potassium chromium chloride (KCrCl3) (Pnma) | r2SCAN+rVV10 | atomic volume 23 Å^3/atom
nickel technetium oxide (NiTcO3) (R-3) | PBE+U | ρ 6.41 g/cm3
radium palladium tungsten oxide (Ra2PdWO6) (Fm-3m) | r2SCAN | largest atom-resolved magnetic moment 1.27 Bohr magnetons | μ0M 0.00 T | energy of the lowest non-ferromagnetic order relative to the ferromagnetic state -91 meV per magnetic atom
Ca3Mn2Ge3O12 garnet (I41/a) | r2SCAN+U | atomic volume 12 Å^3/atom; vs measured: volume = 11.68 Å³/atom (diffraction)
MgNiRh2B (P4/mmm) | r2SCAN | largest atom-resolved magnetic moment 0.50 Bohr magnetons | μ0M 0.16 T | abs(P(EF)) 71 % | energy of the lowest non-ferromagnetic order relative to the ferromagnetic state 29 meV per magnetic atom
intermetallic Hf5Os3 (P63/mcm) | PBE | atomic volume 19 Å^3/atom
intermetallic EuNi3Cu2 (P6/mmm) | PBEsol | f-electron excitation energy to the unoccupied bands in the Hubbard-I approximation 6.3 eV
intermetallic TaRe (Pm-3m), non-spin-polarized | r2SCAN | calculated energy gap 0.0 eV
Ba(NH2)I (Pnma) | diffusion Monte Carlo on cohesion (with LDA's fixed nodes, against r2SCAN+rVV10) | cohesive energy correction ΔE_coh from diffusion quantum Monte Carlo -0.11 eV per atom
sodium vanadium oxide (Na3VO4) (Pmn21) | an optimally tuned hybrid | calculated energy gap 7.3 eV
Fe(OH)2F (Cc) | r2SCAN | atomic volume 8 Å^3/atom
CsLuBr4 (I41/a) | PBE | ρ 3.80 g/cm3 | energy above the convex hull of competing phases 79 meV atom⁻¹ | cohesive energy 3.53 eV per atom